MACE-MPA-0 (machine-learned potential) predicts that LaAgOSe in P4/nmm (+2% uniaxial strain along [001]) has a V/N of 20.3 Å3/atom. DFT (r2SCAN) predicts that NiAs-type MgSe in P63/mmc, #194 has a V/N of 20.5 Å3/atom. MACE-MPA-0 (machine-learned potential) gives KLaSSe in R3m, #160 a V/N of 31.2 Å3/atom. hybrid DFT (HSE06) gives In3BN3P in P3m1 (-1% biaxial strain in the (11-20) plane) a V/N of 14.5 Å3/atom. HISS+SOC predicts that monoclinic WO3 in P21/c, #14 has a V/N of 13.5 Å3/atom. Measurements on it find a volume of 13.22 Å³/atom (diffraction). DFT (PBEsol) predicts that La2Pd2PBiO2 in P4mm, #99 (at p = 10 GPa) has a V/N of 17.3 Å3/atom. hybrid DFT (HSE06) gives SnSe2 in I-42d (-3% uniaxial strain along [110]) a V/N of 32.9 Å3/atom. Experiment gives unstrained SnSe2 (P-3m1) a volume of 25.74 Å³/atom (diffraction). mBEEF predicts that ordered Mg0.5Zn0.5Se in P-4m2, #115 (biaxially strained by +1.5% in the (001) plane) has a V/N of 24.9 Å3/atom. PET-MAD-S 1.6 (machine-learned potential) predicts that Ca3S2Se in P-3m1, #164 (biaxially strained by -2.4% in the (10-10) plane) has a V/N of 23.4 Å3/atom. DFT (r2SCAN) predicts that zinc-blende ZnSe in F-43m (+0.5% uniaxial strain along [110]) has a V/N of 22.8 Å3/atom. As measured, unstrained ZnSe (F-43m) has a volume of 22.55 Å³/atom (diffraction). DFT (PBEsol) predicts that In4AlP4Bi in Imm2, #44 has a V/N of 26.4 Å3/atom. DFT (LDA) gives AsF3 in Ama2, #40 a V/N of 14.2 Å3/atom.